Relaxed structures from a DFT study of interstitial Ag in C (Fd-3m)

They can include metastable forms and reference structures, such as a clean host or a free molecule. Learned potentials proposed many of the starting structures, and made any amorphous part.

A periodic cell (AgC128, charge -1), relaxed in HSE06 with forces of up to 0.48 eV/Å left:
129
Lattice="7.1195 -7.1195 0 7.1195 0 7.1195 0 -7.1195 7.1195" pbc="T T T"
Ag 6.335 -6.228 0.279
C 3.093 -2.233 1.32
C 4.812 -3.908 1.381
C 1.453 -0.449 1.387
C 6.629 -5.008 2.029
C 7.558 -8.428 2.201
C 3.959 -4.9 2.227
C 2.198 -3.121 2.216
C 5.751 -6.588 2.379
C 6.669 -7.54 3.121
C 8.578 -5.863 3.096
C 3.076 -4.019 3.114
C 6.454 -4.018 3.13
C 1.312 -2.225 3.104
C 4.847 -2.208 3.122
C 3.161 -0.49 3.124
C 4.805 -5.795 3.189
C 7.553 -10.242 4.003
C 5.783 -8.46 4.006
C 9.332 -8.472 3.997
C 3.952 -6.698 4.028
C 7.577 -6.674 3.985
C 2.2 -4.912 4.008
C 3.965 -3.129 4.007
C 5.682 -4.896 4.067
C 6.664 -2.299 4.834
C 4.831 -0.531 4.785
C 6.668 -9.355 4.898
C 4.883 -7.581 4.895
C 8.444 -7.573 4.883
C 3.094 -5.806 4.903
C 6.664 -5.787 4.882
C 10.216 -5.803 4.865
C 1.32 -4.018 4.896
C 4.853 -4.019 4.919
C 8.44 -4.045 4.856
C 3.078 -2.254 4.886
C 7.574 -12.023 5.814
C 5.789 -10.244 5.81
C 9.339 -10.249 5.779
C 4.002 -8.474 5.783
C 7.563 -8.466 5.78
C 11.082 -8.501 5.759
C 2.233 -6.693 5.792
C 5.786 -6.691 5.774
C 9.324 -6.696 5.77
C 4.003 -4.907 5.781
C 7.555 -4.913 5.769
C 5.765 -3.146 5.774
C 11.807 -5.991 6.488
C 6.502 -0.706 6.461
C 3.18 -3.987 6.644
C 6.723 -11.039 6.74
C 4.886 -9.358 6.677
C 8.471 -9.343 6.678
C 3.126 -7.582 6.67
C 6.673 -7.582 6.669
C 10.181 -7.618 6.664
C 4.909 -5.8 6.664
C 8.443 -5.803 6.661
C 1.493 -5.732 6.689
C 6.673 -4.021 6.661
C 10.221 -4.031 6.659
C 4.858 -2.276 6.667
C 8.446 -2.246 6.656
C 9.509 -11.956 7.497
C 12.85 -8.537 7.522
C 11.037 -6.738 7.523
C 3.965 -10.233 7.554
C 7.631 -10.207 7.574
C 11.134 -10.248 7.552
C 2.226 -8.462 7.553
C 5.788 -8.474 7.565
C 9.332 -8.479 7.557
C 4.038 -6.696 7.556
C 7.559 -6.692 7.557
C 5.793 -4.909 7.556
C 9.327 -4.911 7.552
C 7.558 -3.127 7.551
C 8.089 -13.452 7.93
C 5.981 -11.609 7.919
C 8.605 -11.139 8.389
C 10.246 -9.356 8.449
C 4.907 -7.587 8.449
C 8.448 -7.584 8.449
C 6.676 -5.801 8.448
C 10.212 -5.803 8.436
C 4.916 -4.011 8.448
C 8.441 -4.018 8.444
C 6.671 -2.226 8.432
C 6.676 -9.346 8.478
C 11.972 -7.578 8.453
C 3.208 -5.797 8.452
C 7.994 -12.388 8.985
C 11.169 -12.026 9.344
C 9.38 -10.255 9.337
C 12.914 -10.237 9.338
C 3.997 -8.472 9.339
C 7.56 -8.47 9.343
C 5.792 -6.694 9.339
C 9.329 -6.692 9.338
C 7.558 -4.909 9.339
C 9.486 -13.878 9.402
C 5.672 -10.159 9.402
C 11.116 -8.466 9.351
C 10.263 -11.142 10.232
C 8.441 -9.393 10.212
C 12.021 -9.354 10.234
C 6.671 -7.59 10.228
C 10.209 -7.59 10.236
C 4.911 -5.805 10.232
C 8.443 -5.805 10.231
C 6.673 -4.016 10.232
C 11.114 -13.831 11.095
C 9.356 -12.042 11.098
C 12.91 -12.034 11.124
C 7.528 -10.322 11.057
C 11.139 -10.253 11.13
C 5.757 -8.499 11.085
C 9.324 -8.489 11.12
C 7.556 -6.699 11.119
C 12.025 -11.153 12.03
C 10.232 -9.368 12.009
C 8.439 -7.592 12.016
C 6.653 -5.832 11.992
C 12.777 -13.951 12.714
C 11.096 -12.052 12.877
C 9.331 -10.262 12.884
C 7.546 -8.53 12.851

A periodic cell (AgC128, charge -1, atomic moments summing to 1.4 μB), relaxed in HSE06 with forces of up to 0.24 eV/Å left:
129
Lattice="7.1195 -7.1195 0 7.1195 0 7.1195 0 -7.1195 7.1195" pbc="T T T"
Ag 6.274 -6.23 0.504
C 3.093 -2.228 1.323
C 4.817 -3.884 1.39
C 1.449 -0.45 1.395
C 7.558 -8.454 2.205
C 3.977 -4.907 2.213
C 2.203 -3.13 2.213
C 5.617 -6.835 2.353
C 6.648 -7.594 3.108
C 8.573 -5.855 3.09
C 4.84 -5.821 3.126
C 3.087 -4.026 3.109
C 6.479 -3.938 3.139
C 1.317 -2.24 3.103
C 4.837 -2.181 3.133
C 3.159 -0.482 3.128
C 7.554 -10.255 4.004
C 5.781 -8.492 4.013
C 9.332 -8.475 3.992
C 3.962 -6.701 4.011
C 7.557 -6.679 3.955
C 2.205 -4.918 4.005
C 5.713 -4.905 4.021
C 3.969 -3.129 4
C 4.843 -0.508 4.812
C 6.665 -9.369 4.898
C 4.886 -7.587 4.887
C 8.435 -7.576 4.866
C 3.101 -5.811 4.892
C 6.667 -5.789 4.857
C 10.216 -5.802 4.871
C 1.32 -4.029 4.898
C 4.866 -4.032 4.891
C 8.438 -4.035 4.858
C 3.082 -2.255 4.881
C 6.664 -2.27 4.857
C 7.562 -12.035 5.824
C 9.342 -10.253 5.771
C 5.787 -10.246 5.804
C 4.002 -8.473 5.779
C 7.56 -8.468 5.769
C 11.086 -8.5 5.759
C 2.231 -6.696 5.789
C 5.789 -6.692 5.759
C 9.318 -6.699 5.761
C 4.015 -4.913 5.76
C 7.554 -4.915 5.757
C 5.767 -3.151 5.763
C 11.829 -5.966 6.526
C 6.514 -0.647 6.508
C 3.189 -3.998 6.623
C 6.722 -11.042 6.719
C 4.888 -9.354 6.673
C 8.471 -9.342 6.664
C 3.125 -7.583 6.669
C 6.674 -7.579 6.658
C 10.176 -7.622 6.656
C 4.913 -5.804 6.651
C 8.441 -5.803 6.653
C 1.473 -5.743 6.689
C 6.673 -4.026 6.653
C 10.22 -4.026 6.664
C 4.86 -2.285 6.656
C 8.442 -2.24 6.662
C 9.521 -11.965 7.479
C 11.134 -10.259 7.544
C 12.843 -8.554 7.524
C 11.027 -6.753 7.526
C 4.042 -6.697 7.549
C 5.794 -4.914 7.549
C 9.326 -4.914 7.549
C 7.557 -3.134 7.548
C 3.967 -10.224 7.555
C 7.641 -10.203 7.558
C 2.224 -8.46 7.557
C 5.791 -8.466 7.558
C 9.328 -8.483 7.553
C 7.559 -6.691 7.551
C 8.075 -13.452 7.94
C 6.008 -11.553 7.933
C 8.65 -11.135 8.365
C 10.228 -9.38 8.447
C 4.908 -7.583 8.447
C 8.447 -7.582 8.445
C 3.211 -5.802 8.444
C 6.677 -5.803 8.444
C 10.212 -5.808 8.431
C 4.915 -4.021 8.443
C 8.443 -4.023 8.441
C 6.67 -2.243 8.429
C 6.676 -9.329 8.474
C 11.919 -7.666 8.476
C 8.028 -12.347 8.984
C 6.759 -11.839 9.121
C 11.167 -12.031 9.342
C 9.378 -10.262 9.333
C 12.911 -10.253 9.338
C 3.992 -8.459 9.342
C 7.561 -8.461 9.343
C 5.792 -6.692 9.339
C 9.328 -6.695 9.337
C 7.558 -4.914 9.338
C 9.483 -13.872 9.403
C 5.663 -10.11 9.413
C 11.074 -8.521 9.351
C 10.26 -11.148 10.232
C 8.442 -9.384 10.213
C 12.009 -9.381 10.237
C 6.671 -7.582 10.233
C 10.203 -7.6 10.234
C 4.911 -5.805 10.235
C 8.443 -5.808 10.232
C 6.673 -4.026 10.233
C 11.118 -13.824 11.105
C 9.352 -12.04 11.101
C 12.909 -12.038 11.132
C 7.531 -10.276 11.079
C 11.133 -10.266 11.134
C 5.756 -8.477 11.102
C 9.322 -8.487 11.123
C 7.555 -6.695 11.127
C 12.02 -11.158 12.034
C 10.229 -9.37 12.01
C 8.438 -7.589 12.021
C 6.653 -5.828 12.015
C 12.793 -13.919 12.763
C 11.097 -12.05 12.891
C 9.328 -10.257 12.888
C 7.54 -8.503 12.876

A periodic cell (AgC128, charge -1), relaxed in DD-RSH-CAM with forces of up to 0.47 eV/Å left:
129
Lattice="7.1195 -7.1195 0 7.1195 0 7.1195 0 -7.1195 7.1195" pbc="T T T"
Ag 6.338 -6.227 0.277
C 3.093 -2.233 1.32
C 4.813 -3.908 1.381
C 1.453 -0.448 1.386
C 6.631 -5.005 2.029
C 7.558 -8.427 2.201
C 3.959 -4.9 2.227
C 2.198 -3.121 2.216
C 5.75 -6.588 2.381
C 6.669 -7.54 3.122
C 8.577 -5.863 3.096
C 3.077 -4.019 3.114
C 6.453 -4.018 3.13
C 1.312 -2.225 3.104
C 4.847 -2.208 3.122
C 3.161 -0.489 3.124
C 4.805 -5.795 3.19
C 7.553 -10.242 4.003
C 5.783 -8.461 4.007
C 9.332 -8.472 3.997
C 3.952 -6.697 4.028
C 7.576 -6.674 3.985
C 2.2 -4.912 4.008
C 3.965 -3.129 4.007
C 5.681 -4.896 4.067
C 6.664 -2.299 4.835
C 4.832 -0.531 4.785
C 6.668 -9.356 4.899
C 4.883 -7.581 4.895
C 8.444 -7.573 4.884
C 3.094 -5.806 4.903
C 6.664 -5.787 4.882
C 10.216 -5.803 4.864
C 1.32 -4.019 4.896
C 4.853 -4.02 4.919
C 8.44 -4.045 4.856
C 3.078 -2.254 4.886
C 7.574 -12.023 5.814
C 5.788 -10.244 5.811
C 9.339 -10.249 5.779
C 4.002 -8.474 5.783
C 7.563 -8.466 5.78
C 11.082 -8.501 5.759
C 2.232 -6.693 5.793
C 5.786 -6.691 5.774
C 9.324 -6.696 5.77
C 4.003 -4.907 5.781
C 7.555 -4.913 5.769
C 5.764 -3.146 5.775
C 11.808 -5.991 6.488
C 6.501 -0.705 6.461
C 3.18 -3.987 6.645
C 6.723 -11.04 6.742
C 4.886 -9.358 6.677
C 8.471 -9.343 6.678
C 3.126 -7.583 6.67
C 6.673 -7.582 6.669
C 10.181 -7.618 6.665
C 4.909 -5.801 6.664
C 8.443 -5.803 6.661
C 1.493 -5.732 6.69
C 6.673 -4.021 6.661
C 10.221 -4.031 6.659
C 4.858 -2.276 6.668
C 8.446 -2.245 6.656
C 9.508 -11.955 7.496
C 12.851 -8.537 7.521
C 11.038 -6.737 7.522
C 3.965 -10.234 7.555
C 7.631 -10.207 7.573
C 11.134 -10.248 7.551
C 2.225 -8.462 7.554
C 5.788 -8.474 7.565
C 9.332 -8.478 7.556
C 4.038 -6.695 7.556
C 7.559 -6.691 7.557
C 5.793 -4.909 7.556
C 9.327 -4.911 7.552
C 7.558 -3.127 7.551
C 8.091 -13.451 7.93
C 5.981 -11.608 7.92
C 8.605 -11.139 8.388
C 10.246 -9.356 8.449
C 4.907 -7.587 8.449
C 8.448 -7.584 8.449
C 6.677 -5.801 8.448
C 10.212 -5.803 8.435
C 4.916 -4.011 8.448
C 8.442 -4.017 8.444
C 6.671 -2.225 8.432
C 6.676 -9.347 8.478
C 11.972 -7.578 8.452
C 3.208 -5.797 8.452
C 7.994 -12.389 8.984
C 11.169 -12.026 9.343
C 9.38 -10.256 9.336
C 12.914 -10.237 9.338
C 3.997 -8.472 9.339
C 7.56 -8.47 9.343
C 5.792 -6.694 9.338
C 9.329 -6.692 9.338
C 7.558 -4.909 9.339
C 9.485 -13.879 9.403
C 5.671 -10.159 9.402
C 11.116 -8.466 9.351
C 10.263 -11.142 10.232
C 8.441 -9.393 10.211
C 12.021 -9.354 10.234
C 6.671 -7.59 10.227
C 10.209 -7.589 10.236
C 4.911 -5.805 10.231
C 8.443 -5.805 10.231
C 6.673 -4.016 10.232
C 11.114 -13.831 11.095
C 9.355 -12.043 11.098
C 12.91 -12.034 11.124
C 7.528 -10.321 11.057
C 11.139 -10.254 11.13
C 5.757 -8.498 11.084
C 9.324 -8.489 11.12
C 7.556 -6.699 11.118
C 12.025 -11.154 12.03
C 10.232 -9.369 12.009
C 8.439 -7.592 12.016
C 6.652 -5.833 11.992
C 12.775 -13.952 12.713
C 11.096 -12.053 12.877
C 9.331 -10.262 12.884
C 7.545 -8.53 12.851

A periodic cell (AgC128, charge -1, atomic moments summing to 1.4 μB), relaxed in DD-RSH-CAM with forces of up to 0.24 eV/Å left:
129
Lattice="7.1195 -7.1195 0 7.1195 0 7.1195 0 -7.1195 7.1195" pbc="T T T"
Ag 6.278 -6.228 0.497
C 3.092 -2.228 1.322
C 4.818 -3.885 1.39
C 1.449 -0.449 1.395
C 7.558 -8.453 2.205
C 3.977 -4.907 2.213
C 2.203 -3.13 2.214
C 5.616 -6.836 2.354
C 6.648 -7.594 3.108
C 8.572 -5.855 3.089
C 4.841 -5.821 3.126
C 3.087 -4.026 3.109
C 6.48 -3.938 3.139
C 1.317 -2.24 3.103
C 4.837 -2.181 3.132
C 3.159 -0.481 3.127
C 7.553 -10.255 4.005
C 5.781 -8.492 4.013
C 9.332 -8.475 3.992
C 3.962 -6.7 4.011
C 7.556 -6.679 3.955
C 2.204 -4.918 4.005
C 5.713 -4.904 4.021
C 3.969 -3.129 4.001
C 4.843 -0.507 4.811
C 6.664 -9.369 4.898
C 4.886 -7.586 4.887
C 8.435 -7.576 4.866
C 3.1 -5.811 4.892
C 6.667 -5.789 4.858
C 10.216 -5.802 4.871
C 1.32 -4.029 4.898
C 4.866 -4.033 4.891
C 8.438 -4.035 4.858
C 3.082 -2.255 4.881
C 6.664 -2.271 4.857
C 7.562 -12.036 5.825
C 9.342 -10.253 5.771
C 5.787 -10.247 5.804
C 4.002 -8.473 5.779
C 7.56 -8.468 5.769
C 11.086 -8.5 5.76
C 2.231 -6.695 5.789
C 5.789 -6.692 5.76
C 9.317 -6.699 5.761
C 4.015 -4.913 5.76
C 7.554 -4.915 5.757
C 5.767 -3.151 5.764
C 11.828 -5.966 6.525
C 6.513 -0.649 6.507
C 3.19 -3.999 6.624
C 6.722 -11.042 6.72
C 4.887 -9.354 6.673
C 8.471 -9.342 6.665
C 3.125 -7.583 6.669
C 6.674 -7.579 6.658
C 10.176 -7.622 6.658
C 4.913 -5.804 6.652
C 8.441 -5.803 6.653
C 1.473 -5.743 6.69
C 6.673 -4.026 6.653
C 10.22 -4.026 6.664
C 4.861 -2.285 6.657
C 8.442 -2.24 6.662
C 9.521 -11.964 7.478
C 11.134 -10.26 7.543
C 12.843 -8.554 7.523
C 11.026 -6.752 7.526
C 4.041 -6.697 7.55
C 5.794 -4.914 7.549
C 9.326 -4.914 7.55
C 7.557 -3.134 7.549
C 3.967 -10.224 7.556
C 7.641 -10.204 7.558
C 2.224 -8.459 7.558
C 5.79 -8.466 7.558
C 9.327 -8.483 7.553
C 7.559 -6.691 7.551
C 8.077 -13.45 7.941
C 6.01 -11.552 7.936
C 8.651 -11.136 8.365
C 10.229 -9.38 8.447
C 4.908 -7.583 8.447
C 8.447 -7.582 8.445
C 3.21 -5.802 8.444
C 6.677 -5.804 8.444
C 10.212 -5.808 8.431
C 4.915 -4.021 8.443
C 8.443 -4.023 8.441
C 6.67 -2.243 8.429
C 6.676 -9.329 8.475
C 11.92 -7.665 8.475
C 8.027 -12.347 8.984
C 6.76 -11.84 9.123
C 11.167 -12.031 9.341
C 9.378 -10.262 9.332
C 12.911 -10.253 9.338
C 3.992 -8.459 9.342
C 7.561 -8.461 9.343
C 11.075 -8.52 9.349
C 5.792 -6.692 9.339
C 9.328 -6.695 9.337
C 7.558 -4.914 9.338
C 9.482 -13.873 9.404
C 5.662 -10.111 9.414
C 10.26 -11.148 10.232
C 8.442 -9.384 10.213
C 12.009 -9.38 10.237
C 6.671 -7.582 10.233
C 10.204 -7.6 10.233
C 4.911 -5.805 10.234
C 8.443 -5.808 10.232
C 6.673 -4.026 10.233
C 11.117 -13.825 11.105
C 9.352 -12.041 11.101
C 12.909 -12.038 11.132
C 7.53 -10.276 11.079
C 11.133 -10.266 11.134
C 5.756 -8.477 11.102
C 9.322 -8.487 11.122
C 7.554 -6.695 11.127
C 12.02 -11.158 12.034
C 10.229 -9.37 12.01
C 8.438 -7.589 12.021
C 6.652 -5.829 12.015
C 12.792 -13.921 12.763
C 11.096 -12.051 12.89
C 9.329 -10.257 12.888
C 7.539 -8.504 12.876
